Calculations on Hf2CN [R3m] with GGA-PBEsol yield a density of states within about 0.2 eV of the Fermi level of 0.324 states/eV per atom, a mean Fermi velocity of 5.284 10⁵ m/s, a Drude plasma energy (mean over directions) of 4.282 eV, a Drude plasma energy (in the basal plane) of 4.208 eV, a Drude plasma energy (along c) of 4.424 eV and a resistivity times mean free path, ρλ (mean over directions) of 15.27 10⁻¹⁶ Ω m². Calculations on WMoB [P3m1] with GGA-PBEsol yield a density of states within about 0.2 eV of the Fermi level of 0.403 states/eV per atom, a mean Fermi velocity of 5.771 10⁵ m/s, a shear modulus (Hill average) of 165.7 GPa, a Young's modulus (Hill average) of 416.9 GPa, an elastic constant C11 of 503.1 GPa and an elastic constant C12 of 151.0 GPa. In the lab, TaB2 (P6/mmm) shows a shear modulus of 228 GPa (powder) and a Young's modulus of 550 GPa. With GGA-PBEsol, we obtain for AlB2-type tantalum diboride [P6/mmm] a density of states within about 0.2 eV of the Fermi level of 0.322 states/eV per atom, a mean Fermi velocity of 8.893 10⁵ m/s, a shear modulus (Hill average) of 215.8 GPa, a Young's modulus (Hill average) of 528.1 GPa, an elastic constant C11 of 628.3 GPa and an elastic constant C12 of 146.3 GPa. Measurements on Ir (Fm-3m) find a product of resistivity and mean free path of 3.8 10⁻¹⁶ Ω m² (film, 295 K, by Fuchs' model, Fuchs-Sondheimer fit of resistivity against thickness). With r²SCAN, we obtain for fcc iridium a density of states within about 0.2 eV of the Fermi level of 0.877 states/eV per atom, a mean Fermi velocity of 8.173 10⁵ m/s, a Drude plasma energy (mean over directions) of 10.77 eV and a resistivity times mean free path, ρλ (mean over directions) of 3.746 10⁻¹⁶ Ω m². Calculations on W5Mo3 [R32] with r²SCAN yield a density of states within about 0.2 eV of the Fermi level of 0.404 states/eV per atom, a shear modulus (Hill average) of 126.1 GPa, a Young's modulus (Hill average) of 331.4 GPa, an elastic constant C11 of 455.6 GPa, an elastic constant C12 of 198.6 GPa and an elastic constant C13 of 236.9 GPa. With LDA, we obtain for HfTiC2 [I4_1/amd] a density of states within about 0.2 eV of the Fermi level of 0.144 states/eV per atom. Calculations on cubic titanium(IV) carbide (+0.8% (001) biaxial strain) with GGA-PBE yield a density of states within about 0.2 eV of the Fermi level of 0.148 states/eV per atom. Calculations on CdSnSeTe [P3m1] (at the lattice parameters of CdZnSeTe) with LDA yield a density of states within about 0.2 eV of the Fermi level of 0.220 states/eV per atom and a mean Fermi velocity of 5.761 10⁵ m/s. With revPBE, we obtain for NiAl3 (nickel trialuminide) [P-6m2] a density of states within about 0.2 eV of the Fermi level of 0.416 states/eV per atom. Calculations on WTiN [Pmn2_1] (at the lattice parameters of ZrTiN) with AM05+SOC yield a density of states within about 0.2 eV of the Fermi level of 0.690 states/eV per atom. Calculations on LiPtAl2 [Fm-3m] with r²SCAN yield a density of states within about 0.2 eV of the Fermi level of 0.227 states/eV per atom and a mean Fermi velocity of 10.51 10⁵ m/s. Calculations on Pt5InP [P4/mmm] with GGA-PBEsol yield a density of states within about 0.2 eV of the Fermi level of 0.181 states/eV per atom, a shear modulus (Hill average) of 68.67 GPa, a Young's modulus (Hill average) of 187.8 GPa, an elastic constant C11 of 310.9 GPa, an elastic constant C12 of 235.3 GPa and an elastic constant C13 of 168.7 GPa. Calculations on purple plague (AuAl2) [Fm-3m] (+0.8% biaxial strain in the (110) plane) with WC yield a density of states within about 0.2 eV of the Fermi level of 0.306 states/eV per atom and a mean Fermi velocity of 10.77 10⁵ m/s. In experiments on Na (Im-3m), the shear modulus is 2.53 GPa, the Young's modulus is 6.8 GPa (bcc), the C11 is 7.3 GPa (cubic, single crystal, 298 K, adiabatic) and the C12 is 6.3 GPa. Calculations on Na [Im-3m] with AM05 yield a density of states within about 0.2 eV of the Fermi level of 0.474 states/eV per atom, a mean Fermi velocity of 10.38 10⁵ m/s, a shear modulus (Hill average) of 2.75 GPa, a Young's modulus (Hill average) of 7.35 GPa, an elastic constant C11 of 8.41 GPa and an elastic constant C12 of 7.00 GPa. Calculations on ZrVGe2 [P4/mmm] with PW91 yield a density of states within about 0.2 eV of the Fermi level of 0.814 states/eV per atom, a mean Fermi velocity of 2.375 10⁵ m/s, a spin polarisation near the Fermi level of 43.95 % and a largest spin moment on one atom of 0.693 μB. With r²SCAN, we obtain for hcp elemental cadmium (-0.75% (10-10) biaxial strain) (remark: doubtful) a density of states within about 0.2 eV of the Fermi level of 0.211 states/eV per atom and an energy relative to the unstrained cell of 0.792 meV/atom.